When NbPt (space group P2/m) (on the lattice of NbCu) is calculated with DFT (r2SCAN) (remark: without LO-TO splitting), the highest zone-center phonon frequency is 277 cm-1.

When CaHfPt2Sn (space group I-4m2, No. 119) is calculated with HISS (remark: without LO-TO splitting), the highest zone-center phonon frequency is 190 cm-1.

When Zr6PtSb2 (space group P-62m, No. 189) (biaxially strained by +3.6% in the (11-20) plane) is calculated with hybrid DFT (HSE06) (remark: without LO-TO splitting), the highest zone-center phonon frequency is 219 cm-1.

When NaLaVO4 (space group P4/nmm, No. 129) (uniaxially strained by -0.75% along [001]) is calculated with SevenNet-0 (machine-learned potential) (remark: not the ground state; without LO-TO splitting), the highest zone-center phonon frequency is 877 cm-1.

We ran DFT-PBEsol on Ta2CrMn (space group P4/mmm) (remark: without LO-TO splitting) and found that its highest zone-center phonon frequency is 303 cm-1.

When TlBiTe2 (space group R3m, No. 160) is calculated with DFT (LDA) (remark: without LO-TO splitting), the highest zone-center phonon frequency is 118 cm-1.

We ran PET-OMat-S (machine-learned potential) on Pb3SnSeTe3 (space group P4/mmm) (+3% biaxial strain in the (001) plane, other dimensions held) (remark: without LO-TO splitting) and found that its highest zone-center phonon frequency is 121 cm-1.

We ran DFT (r2SCAN) on CdB2SiO6 (space group R-3, No. 148) (remark: without LO-TO splitting) and found that its highest zone-center phonon frequency is 1263 cm-1.

When BaZrO3 (space group I4/mcm, No. 140) is calculated with DFT-PBEsol (remark: without LO-TO splitting), the highest zone-center phonon frequency is 788 cm-1. As measured, BaZrO3 (cubic perovskite, Pm-3m) has a highest zone-centre phonon of 516 cm⁻¹ (single crystal, infrared reflectivity with Kramers-Kronig analysis).

We ran DFT-PBEsol on A15 V3Pd (remark: without LO-TO splitting) and found that its highest zone-center phonon frequency is 267 cm-1.

When BaSi2 (space group P6/mmm, No. 191) (biaxially strained by -1% in the (11-20) plane) is calculated with hybrid DFT (HSE06) (remark: without LO-TO splitting), the highest zone-center phonon frequency is 441 cm-1. Experiment gives BaSi2 (orthorhombic, Pnma) a highest zone-centre phonon of 486 cm⁻¹ (film, Raman microscopy).

We ran PET-OMat-S (machine-learned potential) on LiMgGaO3 (space group Imm2, No. 44) (remark: without LO-TO splitting) and found that its highest zone-center phonon frequency is 558 cm-1.

When Sn3Ge8Pb (space group P3m1, No. 156) is calculated with DFT-PBEsol (remark: without LO-TO splitting), the highest zone-center phonon frequency is 255 cm-1.

When SrCu2SiS3Se (space group P1, No. 1) is calculated with PET-MAD-S 1.6 (machine-learned potential) (remark: without LO-TO splitting), the highest zone-center phonon frequency is 508 cm-1.

We ran DFT-PBEsol on CsAgF5 (space group C2/m, No. 12) (in the FrAgF5 lattice) (remark: without LO-TO splitting) and found that its highest zone-center phonon frequency is 594 cm-1.

We ran hybrid DFT (HSE06) on FrLuTe2 (space group P6_3/mmc, No. 194) (remark: without LO-TO splitting) and found that its highest zone-center phonon frequency is 155 cm-1.